In the lab, MnGe (P213) shows a band gap of 0 eV (a metal, no gap). PBEsol predicts that MnGe (manganese monogermanide) (No. 191) has a theoretical band gap of 0.0 eV.

HISS predicts that the (100) surface of MnAuO3 (P21/m) (8.9 Å film) (remark: not the ground state) has a theoretical band gap of 1.2 eV.

PBEsol+DMFT gives WNbTaSi6(100) (No. 42) (4.6 Å thin film) a theoretical band gap of 0.0 eV.

HSE06 predicts that Fe2Ge(110) (No. 139) (10.8 Å thin film) has a theoretical band gap of 0.0 eV.

HSE06 predicts that the (110) surface of CdPo (F-43m) (11.8 Å film) has a theoretical band gap of 1.2 eV.

HSE06 gives Mg8Sb3AsN2 (No. 38) a theoretical band gap of 0.0 eV.

PBEsol predicts that Sn2In2Ag5(010) (No. 2) (15.2 Å thin film) has a theoretical band gap of 0.0 eV.

rev-vdW-DF2 predicts that IrTi4Zr(100) (No. 12) (8.1 Å thin film) has a theoretical band gap of 0.0 eV.

HISS predicts that Cs3F2Cl(10-10) (No. 164) (11.4 Å thin film) has a theoretical band gap of 5.9 eV.

HSE06 predicts that Ga4Co5Fe (No. 123) has a theoretical band gap of 0.0 eV.

r2SCAN predicts that Au2GdSi2(100) (No. 139) (4.2 Å thin film) has a theoretical band gap of 0.0 eV.

optB86b-vdW predicts that alpha-lithium azide has a theoretical band gap of 3.9 eV.

HSE06 predicts that GaZr2Y(110) (No. 63) (4.2 Å thin film) has a theoretical band gap of 0.0 eV.

LDA gives ZrOHBr (No. 160) a theoretical band gap of 3.2 eV.

r²SCANh predicts that AlIn5As6 (No. 146) has a theoretical band gap of 1.0 eV.

HSE12 predicts that SrPSe3 (P21/c) has a theoretical band gap of 3.4 eV.

r2SCAN gives a (11-20) slab of Li2S (lithium sulphide) (No. 194) (9.7 Å thin film) a theoretical band gap of 3.8 eV.

N12-SX gives Li2KF3(100) (No. 139) (9.4 Å thin film) a theoretical band gap of 7.5 eV.

PBEsol predicts that Pd6SnTe2 (I4mm) has a theoretical band gap of 0.0 eV.

r2SCAN predicts that Ca4La3YIr4Zn4 (C2) has a theoretical band gap of 0.0 eV.

LDA gives Rh2RuZr3(10-10) (No. 164) (15.9 Å thin film) a theoretical band gap of 0.0 eV.

HSE06 predicts that TiZrThO6 (No. 8) has a theoretical band gap of 5.0 eV.

PBEsol predicts that Ir3MoTi4(100) (No. 139) (8.8 Å thin film) has a theoretical band gap of 0.0 eV.

optB88-vdW predicts that LuNaSO (No. 43) (remark: doubtful: the cell's symmetry or starting geometry may have kept it from a lower structure) has a theoretical band gap of 2.4 eV.